DFT (PBEsol) predicts that GaHfSc$_2$C in P4/mmm has an average volume per atom of 17.2 Å³/atom. r2SCAN meta-GGA gives FeC$_2$N$_2$S$_2$ in C2/m (+0.75% strain applied along the [100] axis) (remark: not the ground state) a calculated bandgap energy of 0.36 eV. Experiment gives unstrained FeC2N2S2 (C2/m) a band gap of 3.2 eV (powder, diffuse reflectance). SevenNet-l3i5 (machine-learned potential) gives Ta3Nb2Zn in P4/mmm a formation energy of 0.04 eV atom⁻¹. r2SCAN meta-GGA gives CuRh$_2$Mo in Pmmm an average DOS within approximately ±0.2 eV of the Fermi level of 0.574 states/eV per atom, a mean Fermi velocity ⟨v$_F$⟩ of 5.584 10⁵ m/s, a direction-averaged ω$_p$ of 6.332 eV and a product of resistivity and electron mean free path, averaged over directions of 7.702 10⁻¹⁶ Ω m². r²SCAN+D3(BJ) predicts that AlIn$_2$BAs$_4$ in Amm2 (under 3 GPa pressure) has an average volume per atom of 21.8 Å³/atom. HSE12s gives ordered Zn$_{0.25}$Cd$_{0.75}$Te in R3m a calculated bandgap energy of 1.64 eV. DFT (PBEsol) predicts that Sc$_2$ZnO in R3m has a lowest ω$_{opt}$(Γ) (< 0 if imaginary) of 111.2 1/cm. DD-r²SCANH+SOC predicts that Y$_2$Se$_3$ in R$\bar{3}$c has a calculated minimum direct energy gap of 3.411 eV.